Simulation summary

Mg2AgInSe4 (magnesium silver indium selenide) (I-42m, tetragonal) | DD-r²SCANH | theoretical bandgap energy: 2.70 eV
SrCuSeF (P4/nmm, tetragonal), -2% [110] uniaxial strain | HISS | theoretical bandgap energy: 2.97 eV [measured: SrCuSeF (P4/nmm): optical gap = 2.8 eV (at an unstated temperature, by optical transmission, on a film)]
LiHfIrSi (lithium hafnium iridium silicide) (F-43m, cubic) | HSE12 | theoretical bandgap energy: 2.73 eV
Sr2RuH6 (strontium ruthenium hydride) (Fm-3m, cubic) | hybrid DFT (HSE06) | theoretical bandgap energy: 3.67 eV
MgLa2HfO6 (magnesium lanthanum hafnium oxide) (C2/m, monoclinic) | hybrid DFT (HSE06) | theoretical bandgap energy: 5.75 eV
Al2BAs3 (I-4m2), -1.5% biaxial strain in the (001) plane | DFT (LDA) | theoretical bandgap energy: 0.87 eV
gallium orthovanadate (GaVO4) (Cmcm, orthorhombic) | r²SCAN+D3(BJ)-ATM | theoretical bandgap energy: 3.58 eV
CaSnSi2O7 (C2, monoclinic) | DD-RSH-CAM | theoretical bandgap energy: 7.78 eV
SrCa2In2As4 (strontium calcium indium arsenide) (C2/m, monoclinic) | hybrid DFT (HSE06) | theoretical bandgap energy: 0.97 eV
Mg-Sc-Zr compound MgScZr (P3m1, trigonal) | HSE12 | theoretical bandgap energy: 0.00 eV
Ta-Ni-Cu compound TaNi2Cu (Pmmm, orthorhombic), constrained to the TaPt2Cu lattice | SCAN | theoretical bandgap energy: 0.00 eV
Ir-Pt-Rh compound IrPt3Rh4 (R-3m, rhombohedral), under an applied pressure of 3 GPa | hybrid DFT (HSE06) | theoretical bandgap energy: 0.00 eV
CsYS2 (cesium yttrium sulfide) (P6_3/mmc, hexagonal) | HISS | theoretical bandgap energy: 3.61 eV
Cd2HgZn3S6 (cadmium mercury zinc sulfide) (P3m1, trigonal) | WC | theoretical bandgap energy: 0.74 eV
Ga4Al3NP6 (R3m, rhombohedral) | HISS | theoretical bandgap energy: 1.68 eV
Ca-Zn-Ga compound Ca3Zn2Ga (P4/mmm, tetragonal), -1% biaxial strain parallel to (100) | HISS | theoretical bandgap energy: 0.00 eV
Hf2CN (P4/nmm, tetragonal) | hybrid DFT (HSE06) | theoretical bandgap energy: 0.00 eV
Ti-Ir compound TiIr7 (Fm-3m, cubic), -1% biaxial strain parallel to (001) | r²SCAN+SOC | theoretical bandgap energy: 0.00 eV
ZrSi2C3 (Imm2, orthorhombic), -3% [010] uniaxial strain | sX-LDA | theoretical bandgap energy: 0.92 eV
Ga3AlBP5 (Imm2, orthorhombic) | DFT (LDA) | theoretical bandgap energy: 0.49 eV
ScAlN2 (scandium aluminum nitride) (R3m, rhombohedral), under an applied pressure of 3 GPa | TPSS | theoretical bandgap energy: 2.98 eV
Sn7Ge4Si (P3m1, trigonal), (0001) plane strained biaxially by +2.4%, remaining dimensions unchanged | PBEsol+D3(BJ) | theoretical bandgap energy: 0.00 eV
RhPb2 (Fm-3m) | SCAN | theoretical bandgap energy: 0.00 eV [measured: RhPb2 (C16, I4/mcm): band gap = 0 eV (a metal, no gap)]
sodium sulfhydrate (NaHS) (I4/m, tetragonal), (001) plane strained biaxially by +2.4%, remaining dimensions unchanged | hybrid DFT (HSE06) | theoretical bandgap energy: 3.82 eV
CdHg3Se4 (cadmium mercury selenide) (R3m, rhombohedral), under an applied pressure of 0.5 GPa | HISS | theoretical bandgap energy: 0.50 eV
BaCu2Al (C2/m) | hybrid DFT (HSE06) | theoretical bandgap energy: 0.00 eV
AgAuTe2 (silver gold telluride) (C2/m, monoclinic) | HISS (remark: doubtful: it relaxed to a cell whose proportions differ from the given one's by over 8%) | theoretical bandgap energy: 0.00 eV
W2TiMoSe8 (tungsten titanium molybdenum selenide) (Pmm2, orthorhombic), +1.5% [010]/[100] shear strain | rVV10 | theoretical bandgap energy: 0.00 eV
W-Cu-Al compound WCu2Al (P4mm, tetragonal) | HSE03 | theoretical bandgap energy: 0.00 eV
NaLi3HfS4 (sodium lithium hafnium sulfide) (P-43m, cubic) | evGW0@r²SCAN | theoretical bandgap energy: 5.82 eV
BeCu2SnTe4 (beryllium copper tin telluride) (I-42m, tetragonal) | hybrid DFT (HSE06) (remark: doubtful) | theoretical bandgap energy: 0.49 eV
Sc-Ni compound ScNi2 (Fd-3m, cubic) | WC | theoretical bandgap energy: 0.00 eV